Computed values

ordered Cd0.25Zn0.75Se (Pm, No. 6) by PBE+D3 → theoretical band gap Eg 1.06 eV; vs observed: Cd0.25Zn0.75Se (alloy, F-43m): band gap = 2.46 eV (film, 15 K, photoluminescence)
Pb2BiNbO6 (P4/mmm, No. 123) by PBE → theoretical band gap Eg 0.00 eV
SnSi5 (I-4m2, No. 119) by PBE0@PBE → theoretical band gap Eg 1.43 eV
PbCdS2 (P3m1) by HSE06 → theoretical band gap Eg 1.91 eV
In3SbPAs (P3m1, No. 156) by PBE+D3(BJ) → theoretical band gap Eg 0.00 eV
CdHgZnSe3 (P3m1, No. 156) by HSE06 → theoretical band gap Eg 0.48 eV
ordered AlP0.5As0.5 (P3m1, No. 156), +1.5% (0001) biaxial strain by PBEsol → theoretical band gap Eg 1.29 eV
demicheleite-(Cl) (BiSCl) (Pnma, No. 62), uniaxial strain ε = +1% along [010] by PBE+D3 → theoretical band gap Eg 1.72 eV; vs observed: unstrained BiSCl (Pnma): band gap = 1.9 eV (powder)